DFT results

Compound  Space group  Functional  Result  lab value
Ni4Y2As3P  P-4m2  r2SCAN meta-GGA  electric field gradient Vzz at Y -0.61 ×10²¹ V/m²; Y quadrupolar asymmetry parameter ηQ 0.15; electric field gradient Vzz at P -4.21 ×10²¹ V/m²; P quadrupolar asymmetry parameter ηQ 0.00  -
Yb2Ba3O5Cl2  I4/mmm  r2SCAN shifted to the HSE06 gap  zero-frequency electronic refractive index 1.76; high-frequency relative permittivity 3.09; refractive index at 589 nm 1.77; Δn(λ → ∞) 0.009; Δn at 589 nm 0.011; constringence 69  -
Cs2YbFeC6N6  Fm-3m  r2SCAN meta-GGA  Pugh ratio (K/G) 2.84; compressional wave velocity 4.57 km s⁻¹; S-wave velocity VS 2.24 km s⁻¹; average sound velocity 2.51 km s⁻¹; Debye characteristic temperature 276 K; glass limit of κ_lat 0.69 W/(m·K)  -
CeTl2P2S7  P21/c  r2SCAN+rVV10  cell volume per atom 25 Å^3/atom  volume = 25.06 Å³/atom (175 K, diffraction)
PbFeSe2O8  C2/m  r2SCAN+U  VB1–VB2 splitting in the spin channel of the VBM 1.25 eV  -
Zn4CuY  Pmma  r2SCAN meta-GGA  plasma energy ħω_p 4.53 eV; vF,rms 5.54 ×10⁵ m/s; product of resistivity and mean free path 14.6 ×10⁻¹⁶ Ω m²; minimum plasma frequency 3.39 eV; maximum plasma frequency 5.43 eV; best-axis ρλ 11.2 ×10⁻¹⁶ Ω m²  -
InZr2N  R-3m  r2SCAN meta-GGA  average Bader volume of Zr 14.9 Å³; average Bader volume of In 27.5 Å³; average Bader volume of N 12.6 Å³  -
Y2Pd3Au2  C2/m  r2SCAN meta-GGA  plasma energy ħω_p 3.66 eV; vF,rms 5.36 ×10⁵ m/s; product of resistivity and mean free path 20.7 ×10⁻¹⁶ Ω m²; minimum plasma frequency 3.24 eV; maximum plasma frequency 4.07 eV; best-axis ρλ 16.4 ×10⁻¹⁶ Ω m²  -